According to PBE0@PBE, In3P2As (P63mc, #186) has a calculated smallest direct gap of 1.765 eV.
According to DFT (PBE), rutile-type manganese(II) fluoride has a transverse elastic wave velocity in the polycrystal of 2.666 km s⁻¹ and a θD^el of 375.4 K. When it is measured, the transverse speed of sound is 2.764 km/s (rutile, 293 K, Hill average of single-crystal constants, pulse ultrasonic) and the Debye temperature is 393 K (from elastic constants).
At the DFT (PBE) level, In2AlAs3 (I-4m2) shows a V/N of 27 A^3/atom.
At the DFT (PBE) level, ordered Ga0.5Al0.5P0.75As0.25 (Amm2, #38) (ε_[010] = +1.2%, uniaxial) shows a V/N of 22 A^3/atom.
According to DFT (PBE), FeRuTe2Se2 (P2/m, #10) (remark: doubtful) has a unit cell dimension a of 5.134 angstrom, a b-axis length of 3.846 angstrom, a c of 6.141 angstrom, a calculated density of 7.819 g cm⁻³, an average nearest-neighbor distance of 2.476 angstrom and an angle β between the conventional lattice vectors a and c of 93.11 deg.
At the DFT (PBEsol) level, Al6La (Pm-3m, #221) shows a formation energy from the elements of 0.6 eV atom⁻¹.
At the PET-OMat-S (machine-learned potential) level, AlIn4N3P2 (R3m, #160) shows a formation energy from the elements of -0.1 eV atom⁻¹.
According to DFT (PBEsol), manganese orthotellurate (Mn3TeO6) (R3, #146) has a unit cell dimension a of 5.308 angstrom, a c of 13.97 angstrom, a calculated density of 5.678 g cm⁻³ and an average nearest-neighbor distance of 2.004 angstrom. Experiment gives Mn3TeO6 (Mg3TeO6 type, R-3) a density of 5.31 g/cm³ (X-ray density).
At the rigid-ion Morse (force field) level, ordered Ba0.5Ca0.5SnO3 (Imm2, #44) shows a lowest zone-center optical phonon frequency (negative if imaginary) of -54.35 cm⁻¹.
At the DFT (PBEsol) level, HfZr2N3 (P-3m1, #164) shows a calculated density of 9.560 g cm⁻³, an average nearest-neighbor distance of 2.254 angstrom, a unit cell dimension a of 3.203 angstrom, a c of 7.879 angstrom and a ⟨d⟩ from the Hf site to its 6 NNs of 2.243 angstrom.
According to DFT (PBEsol), Ti2TaBa3O9 (Cmmm, #65) (+1% axial strain along [001] at fixed cross-section) has a density of states within about 0.4 eV of the Fermi energy of 0.192 states/eV per atom, an E(ε) − E(0) of 1.324 meV per atom and a uniaxial stress (tension positive) of 3.220 GPa.
According to DFT (PBE), orthorhombic perovskite barium titanate ((100) plane strained biaxially by -2.4%) has a V/N of 13 A^3/atom. Experiment gives unstrained BaTiO3 (Amm2) a volume of 12.87 Å³/atom (diffraction).
According to PET-OMat-S (machine-learned potential), Pd2TaScSi2 (R3m, #160) has a formation energy from the elements of -0.6 eV atom⁻¹.
According to vdW-DF2, InGaP2 (P-4m2) (on the lattice of InGaAs2) (remark: without LO-TO splitting) has a highest Γ-point phonon frequency of 250 cm⁻¹. Measurements on unstrained InGaP2 (alloy, F-43m) find a highest zone-centre phonon of 372 cm⁻¹ (infrared transmission).
According to DFT (PBE), NbHf5C6 (C2/m, #12) has a calculated E_gap of 0.0 eV.
According to SevenNet-0 (machine-learned potential), Pb3ZrPtO7 (I4mm) (remark: without LO-TO splitting) has a highest Γ-point phonon frequency of 662 cm⁻¹.
According to r2SCAN meta-GGA, orthorhombic-II hafnium oxide ((100) plane strained biaxially by -0.75%) has a calculated E_gap of 3.8 eV. Experimentally, unstrained HfO2 (phase not stated) has a band gap of 5.68 eV (approximate value).
At the MACE-MPA-0 (machine-learned potential) level, L12 MnNi3 (Pm-3m, #221) ((111) plane strained biaxially by +0.5%) shows a V/N of 12 A^3/atom. Measurements on unstrained MnNi3 (Pm-3m) find a volume of 11.60 Å³/atom (diffraction).
At the DFT (PBEsol) level, disodium hydrogen phosphate (Na2HPO4) (P21, #4) (ε_[010] = -1%, uniaxial) shows a V/N of 11 A^3/atom.
At the HSE06@PBE level, trirutile-type magnesium tantalate (ε_[001] = +1.2%, uniaxial) shows a calculated E_gap of 4.8 eV. Measurements on MgTa2O6 (P42/mnm) find an optical gap of 4.28 eV (at an unstated temperature, from the absorption edge in transmission, on a single crystal).
At the DFT (PBEsol) level, FePt2Mn (Pmmm) shows a magnetic moment per atom of 0.0 μB/atom.
According to DFT (PBE), ordered AlAs0.5P0.5 (P21/m, #11) (using the Ga2AsP cell parameters) (remark: doubtful) has an effective mass of electrons of 0.21 m_e.
At the optB88-vdW level, silicon (Si) (Cmcm, #63) shows a ΔE relative to Pm-3m of 3.02 meV per atom.
At the DFT (PBEsol) level, stannite copper cadmium tin selenide (I-42m, #121) (at a pressure of 4 GPa) shows a V/N of 23 A^3/atom. Experimentally, Cu2CdSnSe4 (I-42m) at ambient pressure has a volume of 24.26 Å³/atom (diffraction).